{"formula": "GaSn3C3N", "sg": "Pm", "xc": "BEEF-vdW", "mean atomic volume [Å³/atom]": 16}
{"formula": "GaHf₂N", "sg": "R3m, no. 160", "case": "at 5 GPa", "xc": "OFR2", "theoretical band gap [eV]": 0.0}
{"formula": "CsC4N3", "sg": "P-1", "xc": "DFT-LDA", "electron effective mass [m0]": 4.22}
{"formula": "MgN₆", "sg": "Fddd, no. 70", "xc": "r2SCAN-L", "remark": "doubtful: it relaxed to a cell whose proportions differ from the given one's by over 8%", "mean atomic volume [Å³/atom]": 16}
{"formula": "Mn₄CN", "sg": "Fdd2, no. 43", "xc": "r2SCAN meta-GGA", "density [g/cc]": 6.587, "average distance from each atom to its closest neighbor [Å]": 1.947, "unit-cell parameter a [Å]": 8.947, "cell length b [Å]": 9.637, "lattice parameter c [Å]": 5.749, "average bond length from N to its 6 closest atoms [Å]": 1.958}
{"formula": "CaCu4In", "sg": "F-43m", "xc": "r2SCAN meta-GGA", "mean atomic volume [Å³/atom]": 16}
{"formula": "KHI2", "sg": "I4/mcm", "xc": "r2SCAN meta-GGA", "mean atomic volume [Å³/atom]": 35}
{"formula": "D03 Mn₃Si", "measured": "volume 11.71 Å³/atom (diffraction)", "xc": "r2SCAN meta-GGA", "remark": "doubtful", "mean atomic volume [Å³/atom]": 11}
{"formula": "TiZrNi₂O₆", "sg": "R3, no. 146", "xc": "HSE06 hybrid DFT", "magnetization M [μB/atom]": 0.4}
{"formula": "Sn₂MoHfS₈", "sg": "C2/m, no. 12", "xc": "DFT (PBEsol)", "lowest optical phonon frequency at Γ (imaginary shown as negative) [1/cm]": -67.76}
{"formula": "GaAg₃", "sg": "Pm3̄m, no. 221", "case": "+1.6% biaxial strain in the (111) plane", "xc": "DFT-LDA", "DOS within ~0.2 eV of E_F [states/eV per atom]": 0.305, "average v_F [10⁵ m/s]": 11.42, "ΔE vs. the undeformed cell [meV/atom]": 4.331, "mean in-plane normal stress in the tension-positive convention [GPa]": 2.512}
{"formula": "BaLi2Te2", "sg": "I4/mmm", "xc": "PET-OMat-S+D3(BJ) (machine-learned potential)", "stiffness matrix element C44 [GPa]": 15.97, "ν_H": 0.270, "longitudinal wave velocity of the polycrystalline aggregate [km/s]": 3.398, "isotropic aggregate V_S [km/s]": 1.907, "θ_D from the mean sound velocity [K]": 209.9}
{"formula": "MgHgCd₂SSe₃", "sg": "Pm, no. 6", "xc": "HSE06 hybrid DFT", "mixing energy relative to Cd₃MgSSe₃ and Hg₃MgSSe₃ in the Pm structure [meV/atom]": 2.519}
{"formula": "TaTiN₂", "sg": "P3̄m1, no. 164", "xc": "optB88-vdW", "lowest optical phonon frequency at Γ (imaginary shown as negative) [1/cm]": 187.1}
{"formula": "HgKCsF₆", "sg": "P3m1, no. 156", "xc": "r2SCAN meta-GGA", "density [g/cc]": 5.081, "average distance from each atom to its closest neighbor [Å]": 2.274, "unit-cell parameter a [Å]": 6.123}
{"formula": "HfSc₂MgN₄", "sg": "P2/m, no. 10", "case": "+3% uniaxial strain along [100], other dimensions held", "xc": "PET-OMAD-S (machine-learned potential)", "remark": "without LO-TO splitting", "highest phonon wavenumber at q = 0 (without LO–TO splitting) [1/cm]": 664}
{"formula": "In₃Zr₆CAs₂", "sg": "Cm, no. 8", "xc": "MACE-MPA-0 (machine-learned potential)", "mean atomic volume [Å³/atom]": 21}
{"formula": "Ru₃WSi₄", "sg": "R3, no. 146", "case": "+1.5% shear strain between [11-20] and [1-100]", "xc": "PET-MAD-S 1.6 (machine-learned potential)", "remark": "without LO-TO splitting", "highest phonon wavenumber at q = 0 (without LO–TO splitting) [1/cm]": 418}
{"formula": "ordered InP₀.₅Sb₀.₅", "sg": "R3m, no. 160", "xc": "DFT (PBEsol)", "Hill shear modulus [GPa]": 23.31, "polycrystalline Young's modulus (Hill) [GPa]": 60.77, "stiffness matrix element C11 [GPa]": 85.49, "stiffness matrix element C12 [GPa]": 36.92, "stiffness matrix element C13 [GPa]": 30.23, "stiffness matrix element C33 [GPa]": 97.69}
{"formula": "MoSbBi", "sg": "I4/mmm, no. 139", "case": "+1.5% biaxial strain in the (001) plane", "xc": "DFT-LDA", "remark": "doubtful", "DOS within ~0.2 eV of E_F [states/eV per atom]": 0.577}
{"formula": "LaKSe₂", "sg": "P3̄m1, no. 164", "xc": "DFT (PBEsol)", "θ_D from the mean sound velocity [K]": 206.9}
{"formula": "In₂Cu₂NiPdZr₂", "sg": "P4̄m2, no. 115", "xc": "DFT (PBEsol)", "DOS within ~0.2 eV of E_F [states/eV per atom]": 0.418, "Hill shear modulus [GPa]": 51.59, "polycrystalline Young's modulus (Hill) [GPa]": 138.4, "stiffness matrix element C11 [GPa]": 231.7, "stiffness matrix element C12 [GPa]": 76.02, "stiffness matrix element C13 [GPa]": 129.2}
{"formula": "Mo₃TaTi₂", "sg": "P2/m, no. 10", "xc": "MS-PBEl", "DOS within ~0.2 eV of E_F [states/eV per atom]": 1.129}
{"formula": "PtLu₂O₂", "sg": "I4/mmm, no. 139", "xc": "SevenNet-l3i5 (machine-learned potential)", "bulk elastic modulus [GPa]": 81}